First-principles data

rVV10 predicts that alpha-lead monoxide (+3% (110) biaxial strain, out-of-plane dimension fixed) has a lowest optical-branch frequency at the BZ center (negative for an imaginary mode) of 75.29 1/cm.
MS-PBEl predicts that ordered YIn₁.₅Al₁.₅ (Pmmm, no. 47) has a ΔEf of -0.43 eV/atom.
r2SCAN gives Cu1 In6 Ni2 Pd3 (R3̄, no. 148) a density of states within about 0.4 eV of the Fermi energy of 0.407 states/eV per atom.
PBEsol predicts that BaSr2Ga (P4/mmm) has an orientationally averaged ρλ figure of merit of 22.55 10⁻¹⁶ Ω m², a bulk resistivity × MFP, basal plane of 19.79 10⁻¹⁶ Ω m², a (ρλ)_c of 31.28 10⁻¹⁶ Ω m², a ν (Hill average) of 0.224, a polycrystalline P-wave velocity of 2.851 km/s and an aggregate shear-wave velocity VS of 1.701 km/s.
HSE12s predicts that GeBiTe3 (R-3) has a calculated E_gap of 0.49 eV.
PBEsol predicts that Cd1 Mg2 S6 Zn3 (P3m1, no. 156) has a mean atomic volume of 17.0 Å3/atom.
r2SCAN predicts that Ga4 In1 N4 Sb1 (R3m, no. 160) (remark: doubtful) has a density of states within about 0.2 eV of the Fermi energy of 0.126 states/eV per atom.
DD-r2SCANH predicts that Br7 Ca2 I1 Sr2 (Cm, no. 8) has a calculated minimum direct energy gap of 6.873 eV.
optB88-vdW predicts that barium metaniobate (BaNb₂O₆) (C2/m, no. 12) (-2.4% [001] uniaxial strain) has a mean atomic volume of 15.6 Å3/atom. When unstrained BaNb2O6 (P21/c) is measured, the volume is 13.86 Å³/atom (diffraction).
HSE06 predicts that ordered Mo₀.₅W₀.₅O₃ (P4/n, no. 85) has a ΔEf of -1.98 eV/atom.
OFR2 predicts that B2 Mo1 Ta1 (Amm2, no. 38) has a mean atomic volume of 10.7 Å3/atom.
rigid-ion Morse (force field) gives NiAs-type BaO (P63/mmc) (+2.4% uniaxial strain along [1-100]) a lowest optical-branch frequency at the BZ center (negative for an imaginary mode) of 83.26 1/cm.
PBEsol+D3 gives C1 N2 O1 S2 (P2₁2₁2₁, no. 19) (remark: doubtful: it relaxed to a cell whose proportions differ from the given one's by over 8%) a ΔEf of 0.02 eV/atom.
r2SCAN predicts that strontium titanium oxide (SrTiO₃) (P2₁/m, no. 11) has an average ε∞ of 3.351 and an orientationally averaged refractive index in the long-wavelength limit of 1.831. Measurements on SrTiO3 (Pm-3m) find an electronic permittivity of 6.1 (refractive index squared). Measurements on SrTiO3 (cubic perovskite, Pm-3m) find a refractive index of 2.38 (single crystal, n0).
PBEsol predicts that ilmenite-type zinc metatitanate has a calculated minimum direct energy gap of 3.052 eV. Measurements on it find a band gap of 3.1 eV.
PBEsol predicts that Ag6 In1 (C2/m, no. 12) (with the lattice vectors of Ag₆Al) has a density of states within about 0.2 eV of the Fermi energy of 0.273 states/eV per atom.
PBEsol gives LaNiCuGa (R3m) a density of states within about 0.2 eV of the Fermi energy of 0.695 states/eV per atom and an average electron speed at the Fermi level of 4.026 10⁵ m/s.
HSE06 predicts that ordered Sc₀.₇₅Ga₀.₂₅N (Cmmm, no. 65) has a calculated minimum direct energy gap of 1.569 eV.
r2SCAN+D3(BJ)-ATM gives calcia (CaO) (biaxially strained by -1.6% in the (111) plane) a mean atomic volume of 13.3 Å3/atom. Experiment gives unstrained CaO (Fm-3m) a volume of 13.92 Å³/atom (298 K, diffraction).
PET-OMAD-S (machine-learned potential) gives In2B4As3Sb3 (P3m1) a mean atomic volume of 20.2 Å3/atom.
HSE06+D3(BJ) predicts that Ge2 S1 Se2 Te1 (Cm, no. 8) has a calculated E_gap of 1.33 eV.
r2SCAN gives Co2 Te1 Y2 (P6̄m2, no. 187) (remark: doubtful) a second-order elastic constant C44 of 41.87 GPa, a ν (Hill average) of 0.292, a polycrystalline P-wave velocity of 4.653 km/s, an aggregate shear-wave velocity VS of 2.522 km/s and a Debye temperature ΘD from the average sound velocity of 297.2 K.
TASK predicts that Se4 Tl2 Zn1 (I4̄, no. 82) has a directionally averaged hole effective mass (harmonic mean) of 0.283 m₀.
PBEsol gives F6 I1 Na1 (R3̄, no. 148) a lowest optical-branch frequency at the BZ center (negative for an imaginary mode) of -86.91 1/cm, an average ε∞ of 2.460, an orientationally averaged refractive index in the long-wavelength limit of 1.569 and an optical anisotropy Δn (ne − no) of 0.040.
PBEsol predicts that LaAl2GaN4 (Pmm2) has a calculated minimum direct energy gap of 1.612 eV.
r2SCAN+D3(BJ) predicts that Au1 Cs3 I2 (I4/mmm, no. 139) has a mean atomic volume of 54.2 Å3/atom.
r2SCAN gives As1 La1 Rh1 (I4₁md, no. 109) (biaxially strained by -2.25% in the (001) plane) a lattice parameter a of 4.113 Å, a lattice parameter c of 15.35 Å, a D_calc of 8.103 g/cc, a nearest-neighbor distance averaged over all atoms of 2.691 Å, a minimum first-shell distance around Rh of 2.465 Å and a maximum first-shell Rh–neighbour separation r_max of 2.478 Å. As measured, unstrained As1 La1 Rh1 (I41md) has a = 4.187, c = 14.95 Å (diffraction).
r2SCAN gives Cu3In2AlO6 (C2/m) a mean atomic volume of 12.3 Å3/atom.
AM05 gives magnesium metaniobate (MgNb₂O₆) (C2/m, no. 12) (remark: doubtful: it includes the strain energy of another functional's geometry) a ΔE relative to Pbcn of 56.55 meV atom⁻¹.
PBEsol predicts that HfSiGe2O8 (Cmmm) (remark: without LO-TO splitting) has a highest-frequency Γ mode without LO–TO splitting of 853 1/cm.
MACE-MPA-0 (machine-learned potential) predicts that Hf1 Ru1 Si2 V1 (I4̄m2, no. 119) has a Hill-averaged shear modulus GH of 49.78 GPa, a Young's modulus E in the Hill approximation of 136.9 GPa, a second-order elastic constant C11 of 198.1 GPa, a second-order elastic constant C12 of 163.8 GPa, a second-order elastic constant C13 of 158.9 GPa and a second-order elastic constant C33 of 329.8 GPa.
HSE06 predicts that Ga2Al2Te5Se (P1) has a maximum zone-centre vibrational frequency of the computational cell of 385.5 1/cm and a mixing enthalpy with respect to Cc GaAlSe₃ and Cc GaAlTe₃ of 1.812 meV atom⁻¹.